First-principles data

## triclinic Cu₁₄MgHg₆In₁₃BS₃₅ [P1]
r²SCANh results
volume per atom: 21.7 Å³ per atom

## rhombohedral Na₃Cu(NO₃)₄ [R3̄]
r²SCAN+U+rVV10 results
volume per atom: 11.3 Å³ per atom

## orthorhombic YZrGe₂ [Pmn2₁]
r²SCAN results
volume per atom: 20.7 Å³ per atom

## GaTi2VO8 [Pc]
r²SCAN+rVV10 results
volume per atom: 9.9 Å³ per atom

## rhombohedral Ti₂B₂C [R3̄m]
r²SCAN results
volume per atom: 9.2 Å³ per atom

## tetragonal Ti₂NbO₃ [P4/mmm]
r²SCAN results
volume per atom: 11.6 Å³ per atom

## rhombohedral tellurium trioxide [R3̄c]
r²SCAN+rVV10 results
volume per atom: 11.3 Å³ per atom
experiment: volume = 11.35 Å³/atom (diffraction)

## tetragonal thorium molybdate [I4/m]
r²SCAN results
volume per atom: 18.5 Å³ per atom
experiment: ThMo2O8 (Pbca): volume = 16.53 Å³/atom (diffraction)

## monoclinic Mg₄TiTaN₆ [C2]
r²SCAN results
volume per atom: 10.2 Å³ per atom

## Sc2Cr3N6 [P63/mcm]
r²SCAN results
volume per atom: 9.6 Å³ per atom

## trigonal Ti₁₀Cd₂PbB₁₆ [P3m1]
GGA-PBEsol results
volume per atom: 10.4 Å³ per atom

## Ir16Ge19B [P1]
r²SCAN results
volume per atom: 16.0 Å³ per atom

## triclinic TcSn₁₅Ge₃₁Si₁₆S [P1]
r²SCAN results
volume per atom: 24.4 Å³ per atom

## tetragonal Mg₂Ta₂W₄Ru₃ [I4/mmm]
r²SCAN results
volume per atom: 16.2 Å³ per atom

## cubic bismuth(III) oxide [P4̄3n]
r²SCAN results
volume per atom: 17.7 Å³ per atom
experiment: Bi2O3 (P-421c): volume = 16.88 Å³/atom (diffraction)

## tetragonal TlAg₇CuMg₁₆Ga₇S₃₂ [P4̄2m]
r²SCANh results
volume per atom: 22.1 Å³ per atom